tetragonal EuCo9Sn2 (space group I41/amd) by PBE+U => unit-cell parameter a 10.11 Å, lattice parameter c 6.758 Å
Bi5SbSe2Te7 (space group P3m1), +1% biaxial strain in the (0001) plane by r²SCAN+D3(BJ) => unit-cell parameter a 4.360 Å, lattice parameter c 30.47 Å, theoretical density 7.341 g/cm^3, average nearest-neighbor distance 3.053 Å, min. Se–1NN distance 2.903 Å, distance from Se to its farthest first-shell neighbor 3.115 Å
tetragonal Sr2Co2O5 (space group P4/mmm), nonmagnetic calculation by GGA-PBE => unit-cell parameter a 5.365 Å, lattice parameter c 3.786 Å, theoretical density 5.686 g/cm^3, average nearest-neighbor distance 2.040 Å
cubic Li2InSn (space group Fm-3m) by GGA-PBEsol => unit-cell parameter a 6.729 Å, theoretical density 5.394 g/cm^3, average nearest-neighbor distance 2.914 Å, min. Li–1NN distance 2.914 Å, distance from Li to its farthest first-shell neighbor 2.914 Å
4H hexagonal silver by r2SCAN meta-GGA => unit-cell parameter a 2.906 Å, lattice parameter c 9.484 Å, theoretical density 10.33 g/cm^3, average nearest-neighbor distance 2.905 Å, min. Ag–1NN distance 2.905 Å, distance from Ag to its farthest first-shell neighbor 2.906 Å; vs experiment: a = 2.886, c = 10 Å (diffraction); Ag (Fm-3m): density 10.5 g/cm³ (bulk)
monoclinic ordered Sn0.125Si0.875C (space group Cm), at a pressure of 6 GPa by r2SCAN meta-GGA => unit-cell parameter a 21.09 Å, b 3.108 Å, lattice parameter c 5.392 Å, theoretical density 3.998 g/cm^3, average nearest-neighbor distance 1.876 Å, min. Sn–1NN distance 2.045 Å
orthorhombic Pb2SnTiO6 (space group Amm2), biaxial ε∥ = +0.5%, (001) plane by GGA-PBEsol => unit-cell parameter a 4.015 Å, b 8.006 Å, lattice parameter c 8.174 Å, theoretical density 8.557 g/cm^3, average nearest-neighbor distance 2.048 Å, min. Ti–1NN distance 1.794 Å
Sc2AlN3 (space group Immm), -3% biaxial strain in the (001) plane by r2SCAN meta-GGA => unit-cell parameter a 2.979 Å, b 4.312 Å, lattice parameter c 9.341 Å, theoretical density 4.398 g/cm^3, average nearest-neighbor distance 2.109 Å, min. N–1NN distance 2.072 Å
tetragonal lithium hexafluorotitanate (Li2TiF6) (space group P42/mnm), biaxial ε∥ = -3%, (001) plane by GGA-PBEsol => unit-cell parameter a 4.502 Å, lattice parameter c 9.082 Å, theoretical density 3.170 g/cm^3, average nearest-neighbor distance 1.882 Å, min. Ti–1NN distance 1.860 Å, distance from Ti to its farthest first-shell neighbor 1.872 Å; vs experiment: unstrained Li2TiF6 (trirutile, P42/mnm): a = 4.63 Å
trigonal AuCuSn2 (space group P3m1) by r2SCAN meta-GGA => unit-cell parameter a 4.256 Å, lattice parameter c 15.87 Å, theoretical density 9.962 g/cm^3, average nearest-neighbor distance 2.664 Å, min. Au–1NN distance 2.627 Å, distance from Au to its farthest first-shell neighbor 2.882 Å
tetragonal Mg3MnTe4 (space group P-4m2) by DFT-LDA => unit-cell parameter a 4.451 Å, lattice parameter c 12.59 Å, theoretical density 4.248 g/cm^3, average nearest-neighbor distance 2.709 Å
trigonal CoIr2 (space group P-3m1) by GGA-PBEsol => unit-cell parameter a 2.663 Å, lattice parameter c 6.355 Å, theoretical density 18.87 g/cm^3, average nearest-neighbor distance 2.562 Å, min. Co–1NN distance 2.562 Å, distance from Co to its farthest first-shell neighbor 2.663 Å
β-germanium nitride, biaxial ε∥ = -3%, (0001) plane by GGA-PBEsol => unit-cell parameter a 7.850 Å, lattice parameter c 3.152 Å, theoretical density 5.409 g/cm^3, average nearest-neighbor distance 1.819 Å, min. Ge–1NN distance 1.810 Å, distance from Ge to its farthest first-shell neighbor 1.837 Å; vs experiment: unstrained Ge3N4 (P63/m): a = 8.032 Å (powder diffraction); unstrained Ge3N4 (phase not stated): density 5.24 g/cm³ (298 K)
trigonal CrMoN2 (space group P-3m1) by GGA-PBE (remark: doubtful) => unit-cell parameter a 2.794 Å, lattice parameter c 5.395 Å, theoretical density 8.009 g/cm^3, average nearest-neighbor distance 2.073 Å, min. Mo–1NN distance 2.167 Å, distance from Mo to its farthest first-shell neighbor 2.167 Å
rhombohedral BaAl2SnO6 (space group R32), at a pressure of 2.5 GPa by GGA-PBEsol => unit-cell parameter a 5.329 Å, lattice parameter c 13.29 Å, theoretical density 6.185 g/cm^3, average nearest-neighbor distance 1.994 Å, min. O–1NN distance 1.848 Å, distance from O to its farthest first-shell neighbor 2.058 Å
orthorhombic ordered Sn0.5Ge0.5Se (space group Pmn21) by rev-vdW-DF2 => unit-cell parameter a 4.035 Å, b 11.33 Å, lattice parameter c 4.453 Å, theoretical density 5.698 g/cm^3, average nearest-neighbor distance 2.686 Å